DFT results

Within r2SCAN+rVV10, the (001) facet of mercury beryllium sulfide (Hg3BeS4) (I-42m) is found to have an ionisation energy of 5.8 eV.
hafnium titanium nitride (Hf2TiN3) (I4/mmm) was studied in DFT-PBEsol, where its incompressibility equals 280 GPa.
Within DFT (r2SCAN), Fe4CoB2P (I4/mcm) is found to have an elastic shear modulus of 99 GPa and an E-modulus of 254 GPa.
The point defect V_O^{×} in strontium titanium niobium oxide (SrTi2Nb2O6) (P4/mmm) was studied in r2SCAN+U, where its ΔM_tot per vacancy equals 1.11 μ_B.
orthorhombic LaFeO3 (Pnma) was studied in DFT (r2SCAN), where its average volume per atom equals 12 Å³/atom. In the lab, LaFeO3 (Pnma) shows a volume of 12.10 Å³/atom (50 K, diffraction).
Within revTPSS, YZnGe (P63/mmc) is found to have a D_calc of 6.41 g/cc and a DOS at the Fermi level of 0.20 per eV per atom.
Within r2SCAN+rVV10, lutetium aluminum carbide (LuAl3C3) (P6_3/mmc) is found to have a formation energy per atom of -0.5 eV/atom.
Within DFT (r2SCAN), the (210) facet of CeAuZn intermetallic (Pnma) is found to have a r2SCAN energy change on adsorption of H2O without dissociation of -0.83 eV.
Within DFT (r2SCAN), the fluorite-type CoSi2(331) surface (treated as non-magnetic) is found to have a γ_surf of 1.9 J/m^2.
Within DFT (r2SCAN), barium titanium niobium oxide (Ba8Ti3Nb4O24) (P-3m1) is found to have an average volume per atom of 14 Å³/atom.
Within hybrid DFT (HSE06), gallium vanadium oxide (Ga3VO7) (R3m) is found to have a calculated smallest valence-to-conduction band separation at the same k-point of 5.02 eV and a calculated electronic band gap E_g with SOC included of 4.99 eV.
MnFeSn4 intermetallic (I422) was studied in DFT (r2SCAN), where its D_calc equals 8.10 g/cc, its E_hull (compound itself excluded from the hull) equals 88 meV per atom, its energy of cohesion equals 3.42 eV/atom and its DOS at the Fermi level equals 0.46 per eV per atom.
The (103) facet of scandium tantalum carbide (Sc2TaC3) (Immm) was studied in DFT (r2SCAN), where its workfunction equals 4.5 eV.
Within r2SCAN+rVV10, the Cu2HgSnTe3S(021) surface (Cm) is found to have a γ_surf of 0.5 J/m^2.
The (01-18) facet of titanium tungsten carbide (Ti3WC4) (R-3m) was studied in DFT (r2SCAN) (remark: on (01−18), O next to Ti, H to C), where its r2SCAN final-state (FS) energy of H2O split into neighbouring adsorbates equals -0.78 eV.
bixbyite Gd2O3 was studied in an estimate of Ce³⁺'s light (PBEsol ΔSCF and a learned potential's force constants, scaled to measurement), where its estimated Ce³⁺ 5d→4f emission energy equals 2.24 eV.
Within HSE06+D3, WSeS (P-3m1) is found to have a magnetic moment of 0.0 μ_B/atom.
The (01-12) surface of α-AgGaO2 (R-3m) was studied in DFT (r2SCAN), where its γ_surf equals 0.8 J/m^2.
Within DD-r2SCANH with spin-orbit coupling, wolframite-type GaTaO4 is found to have a DD-r²SCANH direct–fundamental gap difference E_g,dir − E_g of 0.21 eV.
Within r2SCAN+U+rVV10, Mn3O4 (I41/amd) is found to have an average volume per atom of 11 Å³/atom. As measured, Mn3O4 (I41/amd) has a volume of 11.22 Å³/atom (diffraction).
Within r2SCAN+rVV10, magnesium arsenide (Mg3As2) (Ia-3) is found to have a shallow-donor binding energy in the hydrogenic effective-mass approximation of 35.5 meV, an effective donor Bohr radius a_D of 17.5 angstrom and a static dielectric constant for point-charge screening of 11.5.
BaPtAl6 intermetallic (P4/mmm) was studied in DFT (r2SCAN), where its incompressibility equals 79 GPa.
The point defect He_i in calcium ruthenium boride (CaRu2B2) (I4/mmm) was studied in DFT (r2SCAN), where its binding energy for single-He insertion equals -1.27 eV, its V(host + one He atom) − V(host) equals 7.1 Å^3 and its change in total magnetic moment of the cell on adding one He atom equals 0.00 μ_B.
Within DFT (r2SCAN), Ti4Zn3Ga intermetallic (Pmmm) is found to have an incompressibility of 117 GPa.